Simulation summary

Q: What does r2SCAN meta-GGA give for Ru<sub>4</sub>GeSi<sub>3</sub> [R3, no. 146] (under biaxial strain of -1.5% in the (0001) plane)?
A: The theoretical E<sub>g</sub> (direct) is 0.311 eV.

Q: What does DFT (PBEsol) give for KSe [P-62m] (remark: doubtful)?
A: The static k value is 6.3.

Experimentally, MgO (Fm-3m) has a volume of 9.34 Å³/atom (300 K, diffraction).
Q: What does DFT (PBEsol) give for MgO [P63/mmc]?
A: The average volume per atom is 17.9 Å3/atom.

Q: What does PET-MAD-S 1.6 (machine-learned potential) give for a 2D sheet of GeBi<sub>2</sub>Se<sub>2</sub>Te<sub>2</sub> (remark: doubtful: it includes the strain energy of another functional's geometry)?
A: The E<sub>form</sub> is -0.23 eV per atom.

Task: estimate the SevenNet-l3i5 (machine-learned potential) result for Cr<sub>3</sub>Hf<sub>2</sub>CN<sub>4</sub> [R-3m, no. 166].
Answer: E<sub>form</sub> -0.81 eV per atom

Task: estimate the PBE0@PBE result for Al<sub>2</sub>LuLaO<sub>6</sub> [Pmma, no. 51] (under biaxial strain of -3.6% in the (010) plane).
Answer: theoretical VBM–CBM gap 6.37 eV

Task: estimate the r2SCAN meta-GGA result for AlSb [R-3m, no. 166] (under 2 GPa pressure).
Answer: density of states within about 0.2 eV of the Fermi energy 0.487 states/eV per atom, mean carrier speed at the Fermi energy 14.48 10⁵ m/s, elastic stiffness coefficient c<sub>11</sub> 75.48 GPa, elastic stiffness coefficient c<sub>12</sub> 75.74 GPa, elastic stiffness coefficient c<sub>13</sub> 56.14 GPa and elastic stiffness coefficient c<sub>33</sub> 77.53 GPa

Task: estimate the PBE+D3(BJ) result for In<sub>2</sub>SbP [P4mm, no. 99].
Answer: mean carrier speed at the Fermi energy 5.012 10⁵ m/s

Task: estimate the DFT (PBE) result for Ti2NbVSi4 [Pmm2].
Answer: average volume per atom 14.6 Å3/atom

Measurements on Ta2O5 (phase not stated) find a band gap of 4.0 eV (n-type).
Task: estimate the DFT (PBEsol) result for Ta<sub>2</sub>O<sub>5</sub> [Pbam, no. 55].
Answer: theoretical VBM–CBM gap 2.93 eV

Q: What does DFT (PBEsol) give for Al<sub>6</sub>Cu<sub>2</sub>Pt [P-3m1, no. 164]?
A: The density of states within about 0.2 eV of the Fermi energy is 0.301 states/eV per atom.

Q: What does DFT (PBEsol) give for Al<sub>8</sub>P<sub>5</sub>As<sub>3</sub> [Pm, no. 6] (remark: doubtful)?
A: The conduction-band effective mass is 0.31 m_e.

As measured, Mg0.5Zn0.5O (alloy) has a band gap of 4.5 eV (film).
Q: What does DFT (PBE) give for ZnMgO<sub>2</sub> [P3m1, no. 156] (uniaxial [0001] strain of +2%, laterally clamped)?
A: The theoretical VBM–CBM gap is 1.69 eV.

Q: What does PBE+D3(BJ) give for Cr<sub>4</sub>SeTe<sub>3</sub> [P4mm, no. 99]?
A: The average volume per atom is 20.3 Å3/atom.

Task: estimate the rev-vdW-DF2 result for B<sub>2</sub>NP [P-6m2, no. 187].
Answer: E<sub>form</sub> 0.11 eV per atom

Task: estimate the DFT-LDA result for rocksalt NbC [Fm-3m, no. 225].
Answer: density of states at the Fermi energy 0.360 states/eV per atom and mean carrier speed at the Fermi energy 8.224 10⁵ m/s